Calculated properties

SnO2 (P42/nmc) was studied in r²SCAN+D3(BJ), where its mean electronic dielectric constant ε∞ equals 4.711 and its orientationally averaged refractive index in the long-wavelength limit equals 2.171. In the lab, SnO2 (P42/mnm) shows an electronic permittivity of 4.05 (average over crystal directions). In the lab, SnO2 (rutile, P42/mnm) shows a refractive index of 2 (approximate).

Within r²SCAN+D3(BJ)-ATM, rhombohedral KNbO3 (R3m) is found to have a mean electronic dielectric constant ε∞ of 4.938, an orientationally averaged refractive index in the long-wavelength limit of 2.222 and an optical birefringence (extraordinary minus ordinary) of -0.091. In the lab, KNbO3 (Amm2) shows an electronic permittivity of 4.69 and a refractive index of 2.33 (at 633 nm). In the lab, KNbO3 (orthorhombic, Amm2) shows a size of the birefringence of 0.1789 (single crystal, at 532 nm).